Formula; Symmetry; System; expt.; Method; Remark; Result
TiZn2Ga; P4/mmm; -; -; r²SCAN; -; formation enthalpy -0.37 eV/atom
rhombohedral PbHg4SeTe4; #160; -; -; r²SCAN; -; V/N 36.3 Å³ per atom
monoclinic Cd6S3SeTe2; #12; -; -; PET-OMat-S (machine-learned potential); -; bulk modulus B0 54 GPa
cubic CTe2; #205; external pressure of 3 GPa; -; HSE06+D3(BJ); -; V/N 26.9 Å³ per atom
Ga2SnTe4; C2/m; on the lattice of Ga2GeTe4; -; r²SCAN; -; theoretical electronic band gap 0.00 eV
triclinic AgTlSnCl3F3; #1; -; -; r²SCAN; -; "volumetric mass density 4.537 g/cm3; average nearest-neighbor distance ⟨dNN⟩ 2.281 Å; lattice constant a 6.122 Å; unit-cell parameter b 6.146 Å; c-axis length 6.542 Å; nearest-neighbor distance averaged over F atoms 1.982 Å"
cubic TiTaMo2; #216; -; -; HSE06; -; theoretical electronic band gap 0.00 eV
orthorhombic BaCu3O4; #65; -; -; MACE-MPA-0 (machine-learned potential); -; lowest zone-centre optic mode frequency (negative when imaginary) 100.1 cm⁻¹
monoclinic Mg2Ge2AsP3; #5; -; -; PET-OMAD-S (machine-learned potential); -; "G_Hill 27.82 GPa; Hill Young's modulus EH 72.80 GPa; highest zone-center phonon frequency of the computed cell 371.9 cm⁻¹; ΔE_mix vs. I-42d MgGeP2 and I-42d MgGeAs2 1.295 meV atom⁻¹; ν (Hill average) 0.308; polycrystalline longitudinal sound velocity 5.492 km/s"
tetragonal CaPtZnAl2; #107; -; -; r²SCAN; -; "average DOS within approximately ±0.2 eV of the Fermi level 0.459 states/eV per atom; direction-averaged Drude plasma frequency 6.019 eV; in-plane Drude plasma frequency 6.351 eV; c-axis unscreened plasma energy 5.292 eV; ρ0λ averaged over transport directions 10.60 10⁻¹⁶ Ω m²; basal-plane ρλ 9.461 10⁻¹⁶ Ω m²"
monoclinic CaCu2SeS; #12; -; -; PBEsol; -; bulk modulus B0 80 GPa
tetragonal TaIr; #141; -; -; HSE06; -; formation enthalpy -0.66 eV/atom
C54 TiSi2; Fddd; -3.6% biaxial strain in the (001) plane; unstrained TiSi2 (Fddd): volume = 14.14 Å³/atom (diffraction); PBEsol; -; V/N 12.9 Å³ per atom
Ba2AlTaO6; Fm-3m; -; -; PBEsol; -; "κl,avg (300 K) 8.546 W m-1 K-1; average lattice thermal conductivity of the isotopically pure crystal at 300 K 8.579 W m-1 K-1; direction-averaged optical dielectric constant 4.716; directionally averaged long-wavelength refractive index 2.172; optical anisotropy Δn (ne − no) 0.000"
Cs2Rb2CdP2; R-3m; -; -; r²SCAN; without LO-TO splitting; top zone-centre optical mode 340 cm⁻¹
triclinic CsGeSe3; #2; cell parameters taken from CsSnSe3; -; HSE06; -; theoretical electronic band gap 1.93 eV
orthorhombic CsPSSe2; #71; ε_[100] = -1.6%, uniaxial; -; r²SCAN+SOC; -; "strain energy Es 0.770 meV atom⁻¹; uniaxial stress σ (positive in tension) -0.472 GPa"
hexagonal V3N; #182; cell parameters taken from Co3N; -; PBEsol+SOC; -; average DOS within approximately ±0.2 eV of the Fermi level 0.984 states/eV per atom
monoclinic Ba3IrO6; #12; -; -; r²SCAN; not the ground state; V/N 16.8 Å³ per atom
Ti4Ir3RhSb4; P-43m; -; -; r²SCAN; -; electron effective mass 0.66 m₀
monoclinic MgSe2; #12; -; -; r²SCAN; -; V/N 24.8 Å³ per atom
Cs2Y2S3Te; P3m1; -3% biaxial strain in the (0001) plane; -; PBEsol; -; lowest zone-centre optic mode frequency (negative when imaginary) 40.28 cm⁻¹
tetragonal ZrNi6Al; #123; -; -; rMS-RPBEl; -; formation enthalpy -0.45 eV/atom
trigonal SrCa2As2; #164; -; -; r²SCANh; -; theoretical Eg^dir 2.724 eV
tetragonal IrAlCu2; #99; -; -; LDA; -; "average DOS within approximately ±0.2 eV of the Fermi level 0.292 states/eV per atom; average band velocity magnitude at EF 6.275 10⁵ m/s"
rhombohedral LaPt2Sn; #166; -; -; vdW-DF2; -; average DOS within approximately ±0.2 eV of the Fermi level 0.673 states/eV per atom
hexagonal HgPbSSe; #186; -; -; r²SCAN; without LO-TO splitting; top zone-centre optical mode 193 cm⁻¹
Ta5V; Cmmm; -; -; PBEsol; -; V/N 16.9 Å³ per atom
cubic Rh3Co; #221; -; -; r²SCAN; -; net magnetization 0.96 μB/atom
monoclinic Ca3MgPNI2; #6; -; -; LDA; -; theoretical Eg^dir 1.659 eV
Ba2LaTaSe6; R-3; -; -; PBEsol; -; electron effective mass 0.36 m₀
tetragonal Mg2Zn3O5; #139; -; -; LDA; doubtful: it includes the strain energy of another functional's geometry; formation enthalpy -2.29 eV/atom